[r2SCAN meta-GGA] CaCd(SO4)2 (space group I-4m2), (100)-oriented surface: VBM depth below vacuum = 7.85 eV
[r2SCAN meta-GGA] UMn2Si2 (space group I4/mmm): atomic volume = 16.6 Å^3/atom [experimental value: volume 15.75 Å³/atom (diffraction)]
[r2SCAN meta-GGA] TlAg2Zn2(AsO4)3 (space group C2/c): atomic volume = 12.6 Å^3/atom
[r²SCAN+U+rVV10] BiNi2TaRe2O14 (space group P3): atomic volume = 13.6 Å^3/atom
[r2SCAN meta-GGA] Hf2ON2 (space group Pnma), (010) surface: surface energy γ = 1.18 J m⁻²
[r2SCAN meta-GGA] Ba4Sc2Hf2O11 (space group P4/mmm): net magnetization = 0.00 μB per atom
[r²SCAN0] Cs15AgCa16I16Br32 (space group Cm): net magnetization = 0.00 μB per atom
[HSE06 hybrid DFT] MgS (magnesium sulfide) (space group P6_3/mmc): net magnetization = 0.00 μB per atom
[r2SCAN meta-GGA] Tm5In3 (space group P6_3/mcm): formation energy per atom = -0.50 eV per atom
[r2SCAN meta-GGA] Ta2Ga2C (space group P-3m1): net magnetization = 0.00 μB per atom
[r2SCAN meta-GGA] Sc18Al7N12 (space group P-62m): formation energy per atom = -1.52 eV per atom
[GGA-PBEsol] Cs2Ir2Cu4P5 (space group I4/mmm): atomic volume = 19.6 Å^3/atom